Calculated properties

When C12H8AuN5O3 (C2) (+1.5% biaxial strain in the (001) plane) is calculated with r2SCANh, the theoretical minimum vertical band gap is 2.241 eV. When ReSSe (alloy, P-1) is measured, the optical gap is 1.39 eV (exciton peak in optical absorption). We ran LDA on rhombohedral ReSSe (R3m) and found that its theoretical electronic band gap is 0.00 eV. Experiment gives UGe2 (Cmmm) a saturation moment per atom of 0.4667 μB (orthorhombic, ferromagnetic). When orthorhombic UGe2 (uranium digermanide) (Cmmm) is calculated with PBEsol+SOC, the total magnetic moment per atom is 0.46 Bohr magnetons per atom. We ran GFN1-xTB (tight binding) on orthorhombic GaYB6N8 (Pmm2) (1 GPa) (remark: doubtful: it relaxed to a cell whose proportions differ from the given one's by over 8%) and found that its theoretical electronic band gap is 1.21 eV. When rhombohedral Sr3Y4O9 (R3) is calculated with HSE06, the heat of formation is -3.38 eV/atom. We ran MACE-MPA-0 (machine-learned potential) on orthorhombic CoNi3Al4 (Pmmm) (ε_biax = +1% in the (100) plane) and found that its total energy per atom referenced to zero strain is 1.422 meV atom⁻¹ and its half-trace of the in-plane stress tensor (compression negative) is 1.923 GPa. We ran SevenNet-l3i5 (machine-learned potential) on triclinic Cu2CdSnSeS3 (P1) and found that its K0 is 60 GPa. When hexagonal TaNbGe (P-62m) is calculated with PBEsol, the mean density of states in a window of roughly ±0.2 eV centred on EF is 0.918 states/eV per atom. Measurements on C18H8N4O2 (C2/m) at ambient pressure find a volume of 10.04 Å³/atom (296 K, diffraction). When monoclinic C18H8N4O2 (C2/m) (1.5 GPa) is calculated with SevenNet-0+D3(BJ) (machine-learned potential) (remark: doubtful: it relaxed to a cell whose proportions differ from the given one's by over 8%), the volume is 8.6 Å³/atom. We ran MACE-MPA-0 (machine-learned potential) on trigonal TaMoSi2C4 (P3m1) and found that its K0 is 169 GPa. We ran BEEF-vdW on Fr2NiF6 (Fm-3m) (+0.75% biaxial strain in the (001) plane) and found that its theoretical minimum vertical band gap is 2.028 eV. We ran PET-OMAD-S (machine-learned potential) on orthorhombic Ti2NiPt (Pmm2) (2 GPa) and found that its volume is 14.0 Å³/atom. When FePtZnCu (I-4m2) is calculated with PBEsol, the crystallographic density Dx is 12.27 g/cc, the mean nearest-neighbour distance is 2.608 angstrom, the lattice parameter a is 3.787 angstrom, the lattice constant c is 7.171 angstrom and the mean bond length between the Zn site and its 12 nearest neighbours is 2.631 angstrom. Experiment gives BaVS3 (P63/mmc) a volume of 21.97 Å³/atom (diffraction). We ran PBEsol on BaVS3 (Pm-3m) and found that its volume is 20.4 Å³/atom. When triclinic C14H10Br4FeS9 (P-1) is calculated with HSE06+D3(BJ), the largest single-site spin moment (m_max) is 3.984 μB. Experiment gives MgSiN2 (wurtzite-type superstructure, orthorhombic, Pna21) a band gap of 5.6 eV (powder, X-ray absorption and emission spectroscopy). We ran HSE06 on MgSiN2 (Cm) and found that its theoretical electronic band gap is 3.78 eV.